{"compound": "Cs4TlBr5", "space_group": "I4", "system": "-0.5% biaxial strain in the (001) plane", "method": "DD-r2SCANH+SOC", "calculated smallest direct gap [eV]": 6.049}
{"compound": "wurtzite-derived Mg2PN3", "method": "SOGGA11-X", "calculated smallest direct gap [eV]": 8.059}
{"compound": "tetragonal Ag5BrI4", "space_group": "No. 139", "method": "DFT-HSE06", "calculated smallest direct gap [eV]": 3.213}
{"compound": "CaO", "space_group": "Pm-3m", "method": "HSE12s", "calculated smallest direct gap [eV]": 5.207, "measured": "CaO (Fm-3m): smallest direct gap 7.08 eV (assigned to Γ though others put the least direct gap at X, at an unstated temperature)"}
{"compound": "monoclinic Cs2MgZnSTe2", "space_group": "No. 8", "method": "rSCAN", "calculated smallest direct gap [eV]": 2.527}
{"compound": "LaNaOSe", "space_group": "P4/nmm", "method": "DFT-HSE06", "calculated smallest direct gap [eV]": 3.708}
{"compound": "orthorhombic Cd3Zn2STe4", "space_group": "No. 44", "method": "DFT-r2SCAN", "calculated smallest direct gap [eV]": 1.143}
{"compound": "zinc-blende CdO", "method": "DFT-HSE06", "calculated smallest direct gap [eV]": 1.001, "measured": "CdO (Fm-3m): smallest direct gap 2.2 eV"}
{"compound": "trigonal Ga2PAs", "space_group": "No. 156", "system": "biaxial ε∥ = -1%, (0001) plane", "method": "DFT-HSE06", "calculated smallest direct gap [eV]": 1.854, "measured": "GaP0.5As0.5 (alloy, F-43m): smallest direct gap 2.04 eV (polycrystal, 1e+17 carriers per cm³, 300 K, electroreflectance)"}
{"compound": "FrLuO2", "space_group": "P63/mmc", "method": "HSE03+SOC", "calculated smallest direct gap [eV]": 3.988}
{"compound": "rhombohedral LaCoH6", "space_group": "No. 166", "system": "biaxial ε∥ = -0.5%, (0001) plane", "method": "PBE0", "calculated smallest direct gap [eV]": 4.141}
{"compound": "tetragonal GaAl2As3", "space_group": "No. 119", "system": "-2% uniaxial deformation along [001]", "method": "DFT-HSE06", "calculated smallest direct gap [eV]": 1.977}
{"compound": "monoclinic BiInSb2Se6", "space_group": "No. 8", "method": "HSE06+D3(BJ)", "calculated smallest direct gap [eV]": 1.159}
{"compound": "ScInS3", "space_group": "R3c", "method": "DFT-HSE06", "calculated smallest direct gap [eV]": 2.706}
{"compound": "MoO3-II", "space_group": "P21/m", "system": "+3% biaxial strain in the (001) plane", "method": "DFT-HSE06", "calculated smallest direct gap [eV]": 4.493, "measured": "MoO3 (orthorhombic alpha-MoO3, Pnma): smallest direct gap 3.2 eV (nanostructure, diffuse reflectance spectroscopy)"}
{"compound": "rhombohedral Cs4BeSb2", "space_group": "No. 166", "system": "lattice fixed to that of Cs4BeAs2", "method": "DD-RSH-CAM", "calculated smallest direct gap [eV]": 2.699}